Computed values

When trigonal ordered Al0.25Ga0.75Sb (space group No. 156) (under 6 GPa pressure) is calculated with DFT-PBE, the hole effective mass (harmonic mean over directions) is 0.105 mₑ. When PtPdSi (space group P-62m) (-0.5% biaxial strain in the (0001) plane) is calculated with SevenNet-l3i5 (machine-learned potential), the lowest optical-branch frequency at the BZ center (negative for an imaginary mode) is 35.99 1/cm. We ran DFT-PBEsol on Sr2HfRuO6 (space group C2/m) and found that its cell volume per atom is 12.7 Å³/atom. We ran DFT-PBE on a sheet of ordered Hf0.5Zr0.5NBr and found that its CBM depth below vacuum is 4.27 eV. We ran PET-MAD-S 1.6 (machine-learned potential) on TiRu3Al6 (space group Amm2) (+1% biaxial strain in the (010) plane) and found that its cell volume per atom is 14.3 Å³/atom. When TiSi2O6 (space group C222) (on the lattice of Si2GeO6) is calculated with DFT-r2SCAN, the mean nearest-neighbor separation is 1.613 angstrom and the mean distance d_avg of the 4 nearest atoms from the Ti site is 1.778 angstrom. When a sheet of SnPtSe2S2 (+4.5% biaxial strain in its plane) is calculated with MACE-MPA-0+D3(BJ) (machine-learned potential) (remark: without LO-TO splitting), the top zone-centre optical mode is 295 1/cm. When trigonal In3P2Sb (space group No. 156) is calculated with DFT-PBEsol, the Voigt–Reuss–Hill shear modulus is 25.60 GPa, the E_VRH is 66.56 GPa, the elastic constant C11 is 93.41 GPa, the elastic constant C12 is 38.58 GPa, the elastic constant C13 is 32.39 GPa and the elastic constant C33 is 105.6 GPa. When monoclinic Ga2In4Sb3As3 (space group No. 8) is calculated with PET-OMAD-S (machine-learned potential), the Voigt–Reuss–Hill shear modulus is 23.33 GPa, the E_VRH is 60.38 GPa, the Poisson's ratio from the Hill-averaged bulk and shear moduli is 0.294, the Vickers hardness (empirical model) is 3.523 GPa, the isotropic aggregate VP is 3.777 km s⁻¹ and the vt (polycrystal) is 2.039 km s⁻¹. We ran GFN1-xTB (tight binding) on zinc-blende indium mononitride and found that its Voigt–Reuss–Hill shear modulus is 30.84 GPa, its E_VRH is 81.67 GPa, its energy difference ΔE with respect to the wurtzite phase is -9.69 meV atom⁻¹, its Poisson's ratio from the Hill-averaged bulk and shear moduli is 0.324, its Vickers hardness (empirical model) is 4.656 GPa and its isotropic aggregate VP is 4.393 km s⁻¹. Measurements on InN (P63mc) find a nanoindentation hardness of 8.8 GPa (295 K, nanoindentation on the basal faces). When CuPt-type In0.5Ga0.5As (+2.4% (0001) biaxial strain) is calculated with DFT-PBEsol, the cell volume per atom is 26.4 Å³/atom. When ScPdSb (space group F-43m) (on the lattice of ScNiSb) is calculated with revPBE, the electron effective mass m* is 0.77 mₑ. We ran DFT-PBEsol on orthorhombic AlGa2In3P6 (space group No. 21) (constrained to the In3Ga2AlAs6 lattice) and found that its mean nearest-neighbor separation is 2.510 angstrom and its mean distance d_avg of the 4 nearest atoms from the P site is 2.545 angstrom. When rhombohedral ordered Ga0.75Al0.25P (space group No. 160) (+2.4% equibiaxial strain in (0001), other strain components zero) is calculated with DFT-PBE, the mean nearest-neighbor separation is 2.401 angstrom, the distance from gallium to the closest atom in its first coordination shell is 2.400 angstrom and the longest Ga–neighbour distance in the first coordination sphere is 2.431 angstrom. We ran DFT-PBE on rhombohedral Al2Ga2Sc3LuO12 (space group No. 146) (+2.4% [0001] uniaxial strain) and found that its cell volume per atom is 10.8 Å³/atom. We ran DFT-PBEsol on Pb2SnNb3O9 (space group P-3m1) and found that its electronic density of states near the Fermi level (within about 0.4 eV) is 0.357 states/eV per atom. We ran r2SCAN+D3(BJ) on orthorhombic NbIr2BiS8 (space group No. 31) and found that its cell volume per atom is 20.6 Å³/atom. We ran DFT-PBEsol on face-centered cubic palladium and found that its cell volume per atom is 14.5 Å³/atom. As measured, it has a volume of 14.75 Å³/atom (diffraction). We ran DFT-PBE on rhombohedral MnCdTe2 (space group No. 160) (-2.25% [11-20] uniaxial strain) (remark: not the ground state) and found that its c-axis length is 22.42 angstrom, its theoretical density is 5.186 g/cm3, its mean nearest-neighbor separation is 2.765 angstrom, its distance from tellurium to the closest atom in its first coordination shell is 2.727 angstrom, its longest Te–neighbour distance in the first coordination sphere is 2.861 angstrom and its mean transverse strain ε_trans is 0.771 %. We ran PET-MAD-S 1.6 (machine-learned potential) on tetragonal InSc2YP4 (space group No. 139) and found that its bulk modulus B0 is 91 GPa. When tetragonal VPbO3 (antiferromagnetic order between adjacent (100) planes) is calculated with DFT-PBEsol, the net spin moment is 0.00 μ_B/atom. When orthorhombic ordered Hf0.5Ti0.5B (space group No. 26) is calculated with DFT-PBEsol, the electronic density of states near the Fermi level (within about 0.2 eV) is 0.503 states/eV per atom. When rhombohedral MoSeTe (space group No. 160) is calculated with r2SCAN+D3(BJ)-ATM, the elastic constant C13 is 13.07 GPa, the elastic constant C33 is 39.38 GPa, the elastic constant C44 is 14.87 GPa and the Poisson's ratio from the Hill-averaged bulk and shear moduli is 0.218. We ran PET-OMat-S (machine-learned potential) on tetragonal strontium magnesium molybdenum oxide (under uniaxial strain of +2.4% in the [100] direction, other dimensions fixed) (remark: without LO-TO splitting) and found that its top zone-centre optical mode is 758 1/cm. We ran PBE+D3(BJ) on rhombohedral Li2PNbS6 (space group No. 146) (+1% [1-100] uniaxial strain) and found that its calculated direct band gap is 0.931 eV. We ran DFT-r2SCAN on orthorhombic Zr2HfPb3O9 (space group No. 65) and found that its cell volume per atom is 14.3 Å³/atom. When rhombohedral ScAsSe2Te (space group No. 160) is calculated with PET-OMat-S+D3(BJ) (machine-learned potential) (remark: without LO-TO splitting), the top zone-centre optical mode is 261 1/cm. We ran DFT (LDA) on tetragonal AlCo2Ti (space group No. 123) (under uniaxial strain of -4.5% in the [001] direction, other dimensions fixed) and found that its electronic density of states near the Fermi level (within about 0.2 eV) is 0.817 states/eV per atom, its mean magnitude of the group velocity on the Fermi surface is 2.748 10⁵ m/s, its largest on-site spin moment is 0.000 μB, its total energy per atom referenced to zero strain is 25.05 meV atom⁻¹ and its σ_uniaxial (tensile > 0) is -15.90 GPa. As measured, unstrained AlCo2Ti (Fm-3m) has an ordered moment of 0.35 μB (for Co). When triclinic Au3V4SrO12 (space group No. 2) is calculated with PBE+U, the net spin moment is 0.05 μ_B/atom. We ran DFT-PBE on tetragonal FeMn2CSn (space group No. 123) (under 8 GPa pressure) and found that its unit cell dimension a is 3.825 angstrom, its c-axis length is 3.848 angstrom, its theoretical density is 8.745 g/cm3, its mean nearest-neighbor separation is 2.073 angstrom, its distance from iron to the closest atom in its first coordination shell is 1.924 angstrom and its longest Fe–neighbour distance in the first coordination sphere is 1.924 angstrom. We ran optB88-vdW on rock-salt cadmium monosulfide and found that its cell volume per atom is 20.9 Å³/atom. In experiments on CdS (F-43m), the volume is 24.81 Å³/atom (diffraction). We ran DFT-PBE on tetragonal ordered Si0.5Ge0.5O2 (space group No. 113) and found that its cell volume per atom is 8.9 Å³/atom.